First-principles data

Cr$_{3}$TaCN$_{3}$ in No. 156, -0.8% [0001] uniaxial strain / GGA-PBEsol / mean transverse strain 0.202 %
BeTeO$_{4}$ in No. 82, +5.4% [100]/[001] shear strain / GW (G0W0@PBE) / computed smallest direct gap 5.784 eV
SnReS$_{2}$Se$_{2}$ in No. 156, -3% [11$\bar{2}$0] uniaxial strain / r2SCAN+rVV10 (remark: doubtful: it includes the strain energy of another functional's geometry) / energy relative to the unstrained cell 6.682 meV/atom
Ir3Ag2Cu in P3m1 / PET-OMat-S (machine-learned potential) / elastic constant C44 41.41 GPa / Poisson's ratio (Hill average) 0.335 / longitudinal speed of sound in a polycrystal 4.239 km/s / transverse speed of sound in a polycrystal 2.112 km/s / elastic Debye temperature 285.5 K
In$_{2}$NP in No. 156 / PET-OMat-S (machine-learned potential) / lowest optical phonon at the zone centre (negative if imaginary) 55.60 cm⁻¹
Si$_{4}$GeSn$_{3}$ in No. 160 / GFN1-xTB (tight binding) (remark: without LO-TO splitting) / highest zone-center phonon frequency 382 cm⁻¹
CoAgCu in No. 44 / GGA-PBEsol / volume 12.9 Å³ per atom
ZrTi$_{2}$Nb$_{2}$N$_{5}$ in No. 44 / GGA-PBE / volume 10.6 Å³ per atom
TiMoRu2 in P4/mmm / PET-OMAD-S (machine-learned potential) / volume 14.2 Å³ per atom
Ti2HfMoC4 in C2/m, +2.4% uniaxial strain along [010], other dimensions held / r²SCAN / mean distance to the nearest neighbour 2.182 Å / shortest distance from Hf to its first shell of neighbours 2.248 Å / longest distance from Hf to its first shell of neighbours 2.268 Å
In$_{7}$Te$_{10}$ in No. 155, (11$\bar{2}$0) plane strained biaxially by +1.2% / GGA-PBEsol / lattice constant c 19.10 Å / density 5.652 g/cm³ / mean distance to the nearest neighbour 2.784 Å / shortest distance from In to its first shell of neighbours 2.745 Å / longest distance from In to its first shell of neighbours 2.867 Å / strain normal to the (11-20) plane -0.816 % [observed: unstrained In7Te10 (R32): a = 14.873, c = 18.91 Å (diffraction)]
GeSi$_{4}$ in No. 160, -1.5% [11$\bar{2}$0] uniaxial strain / GGA-PBEsol / energy relative to the unstrained cell 2.249 meV/atom / uniaxial stress, positive in tension -2.368 GPa